Transverse speed of sound: theory against experiment

CaMg2Sb2 (P-3m1): calculated: r²SCAN 2.754 km/s; GGA-PBEsol 2.633 km/s; SevenNet-l3i5+D3(BJ) (machine-learned potential) 2.254 km/s; WC 2.666 km/s; GGA-PBE 2.603 km/s; r²SCAN+rVV10 2.78 km/s; PET-OMAD-S (machine-learned potential) 2.582 km/s; MACE-MPA-0+D3(BJ) (machine-learned potential) 2.6 km/s | expt.: 2.716 km/s (polycrystal)
fayalite (Fe2SiO4): calculated: r²SCAN+U 3.24 km/s | expt.: 3.402 km/s (295 K, Voigt-Reuss-Hill average of measured elastic constants); 3.49 km/s (fayalite (olivine))
aragonite CaCO3: calculated: r²SCAN 3.61 km/s | expt.: 3.64 km/s (aragonite, isotropic polycrystalline average)
wurtzite CdSe (P63mc): calculated: LDA 1.625 km/s; rev-vdW-DF2 1.56 km/s; MACE-MPA-0 (machine-learned potential) 1.58 km/s; PET-OMAD-S+D3(BJ) (machine-learned potential) 1.49 km/s; GGA-PBE 1.664 km/s; GGA-PBEsol 1.623 km/s; HSE06 1.715 km/s; r²SCAN 1.644 km/s | expt.: 1.54 km/s (single crystal, 300 K, piezoelectrically active shear mode); 1.59 km/s; 1.622 km/s (polycrystal, 295 K, ultrasonic pulse-echo)